Computed values

Ba2SnTiO6 (P4/mmm) (+1.5% shear strain between [100] and [001]) was studied in PET-OMat-S (machine-learned potential), where its energy relative to the unstrained cell equals 0.995 meV/atom and its shear stress equals 1.516 GPa.
Ba2ZrTiO6 (P4/mmm) (+0.8% uniaxial strain along [110]) was studied in DFT-r2SCAN, where its lattice constant a equals 4.132 Å, its lattice constant c equals 8.156 Å, its density equals 6.078 g/cm³, its mean distance to the nearest neighbour equals 2.184 Å, its shortest distance from O to its first shell of neighbours equals 1.942 Å and its longest distance from O to its first shell of neighbours equals 2.136 Å.
Within DFT-PBEsol, a free-standing 2D crystal of WMoS4 (uniaxial ε = -0.75% along the shortest lattice translation) is found to have an electron affinity of 4.02 eV.
AlGa3P4 (P-43m) ((001) biaxial strain, ε = +3%) was studied in GFN1-xTB (tight binding), where its energy relative to the unstrained cell equals 12.22 meV/atom and its mean in-plane stress, positive in tension equals 2.853 GPa.
W3MoO12 (Pmm2) (+2.25% equibiaxial strain in (001), other strain components zero) was studied in DFT-PBE (remark: doubtful), where its hole mass (harmonic mean over directions) equals 1.789 m_e.
Mo6CoCu (Pm-3) was studied in WC, where its density of states within about 0.2 eV of the Fermi level equals 1.226 states/eV per atom.
Within PET-MAD-S 1.6 (machine-learned potential), In3ScO6 (R3) ((0001) biaxial strain, ε = -1%) is found to have an energy relative to the unstrained cell of 2.731 meV/atom and a mean in-plane stress, positive in tension of -3.535 GPa.
Within DFT-PBE, Sr2ZnWO6 (P21/c) (+0.75% biaxial strain in the (001) plane) is found to have an energy relative to the unstrained cell of 0.669 meV/atom and a mean in-plane stress, positive in tension of 1.202 GPa.
Within WC, Pd5InP (P4/mmm) is found to have a density of states within about 0.2 eV of the Fermi level of 0.161 states/eV per atom.
Ga5AlAs6 (P3m1) (ε_[1-100] = +0.8%, uniaxial) was studied in DFT-PBE, where its energy relative to the unstrained cell equals 0.474 meV/atom and its uniaxial stress, positive in tension equals 0.825 GPa.
MnCu (R-3m) was studied in DFT-PBEsol (remark: doubtful), where its volume equals 10.9 Å³ per atom.
Within PBE+D3(BJ), WPtS4 (C2/m) is found to have a density of 7.696 g/cm³, a mean distance to the nearest neighbour of 2.404 Å, a lattice constant a of 11.96 Å, a lattice constant b of 3.383 Å, a lattice constant c of 6.216 Å and a β of the conventional cell of 119.6 °.
Within DFT-PBEsol, NbP (I41md) (-0.5% biaxial strain in the (001) plane) is found to have a volume of 15.5 Å³ per atom.
NiO (R-3m) was studied in DFT-PBEsol, where its bulk modulus equals 224 GPa. In experiments on it, the bulk modulus is 170.99 GPa (trigonal, single crystal, 296 K, isothermal, Hill average, ultrasonic pulse).
Within DFT-PBEsol, Ba2PbSnO6 (P4/mmm) (ε_[110] = +1%, uniaxial) is found to have a theoretical band gap of 0.00 eV.
NbSSe (P-6m2) was studied in DFT (LDA), where its density of states within about 0.2 eV of the Fermi level equals 0.893 states/eV per atom.
Cs4CdPb3Br12 (Im-3m) (+2.4% equibiaxial strain in (001), other strain components zero) was studied in SCAN, where its theoretical band gap equals 1.97 eV.
Within DFT-PBE, Sr3CdFe2O6 (C2/m) (+1.6% equibiaxial strain in (100), other strain components zero) is found to have a largest spin moment on one atom of 3.044 μB, an energy relative to the unstrained cell of 5.563 meV/atom and a mean in-plane stress, positive in tension of 3.943 GPa.
Within PET-OMat-S (machine-learned potential), InGa2PSb2 (P3m1) is found to have a volume of 29.0 Å³ per atom.
Cu2Mn2AsSb (P4mm) (ε_[001] = +2.4%, uniaxial) was studied in DFT (LDA) (remark: not the ground state), where its net moment equals 1.21 μB per atom.
Within DFT-PBE, TaMoC2 (C2/m) is found to have a density of 11.51 g/cm³, a mean distance to the nearest neighbour of 2.157 Å, a lattice constant a of 10.39 Å, a lattice constant b of 3.124 Å, a lattice constant c of 8.830 Å and a β of the conventional cell of 114.8 °.
Within DFT-PBEsol, Hf2Ta3V2C7 (R3m) (+2.4% biaxial strain in the (0001) plane) is found to have a density of states within about 0.4 eV of the Fermi level of 0.342 states/eV per atom, an energy relative to the unstrained cell of 21.58 meV/atom and a mean in-plane stress, positive in tension of 13.25 GPa.
Within SevenNet-0 (machine-learned potential), frankdicksonite (barium difluoride) is found to have a bulk modulus of 62 GPa. In the lab, it shows a bulk modulus of 57 GPa (cubic, polycrystal, 293 K).
Within DFT-PBEsol, SiGe (Cm) (uniaxially strained by +2.4% along [010], zero transverse strain) is found to have a hole mass (harmonic mean over directions) of 0.148 m_e, an energy relative to the unstrained cell of 6.045 meV/atom and a uniaxial stress, positive in tension of 3.699 GPa.
Within GFN1-xTB (tight binding), cubic aluminium arsenide (ε_[111] = +0.75%, uniaxial) is found to have a volume of 21.8 Å³ per atom. In the lab, unstrained AlAs (F-43m) shows a volume of 22.67 Å³/atom (diffraction).
Within DFT-PBE, Au3In (Pmmn) is found to have a density of states within about 0.2 eV of the Fermi level of 0.311 states/eV per atom.
Li2TaNbO6 (Amm2) ((100) biaxial strain, ε = +1.5%) was studied in HSE06@PBE, where its theoretical smallest direct gap equals 5.501 eV.
Within DFT-PBEsol, La2NiAlO6 (P4/mmm) is found to have a volume of 10.8 Å³ per atom.
Within PBE+D3(BJ), ReSTe (P-6m2) is found to have a volume of 20.1 Å³ per atom. Measurements on ReSTe (F-43m) find a volume of 21.19 Å³/atom (diffraction).
W4S3Se4Te (Cm) (-0.8% uniaxial strain along [010]) was studied in r2SCAN+D3(BJ) (remark: doubtful), where its mean electron mass equals 0.52 electron masses.
Within DFT-PBE, W2SnMoSe4Te4 (Cm) (+2% biaxial strain in the (100) plane, other dimensions held) is found to have a theoretical band gap of 0.00 eV.
Within r2SCAN+D3(BJ), ScInN2 (Pmn2_1) (ε_[001] = +1.6%, uniaxial) is found to have a volume of 14.9 Å³ per atom.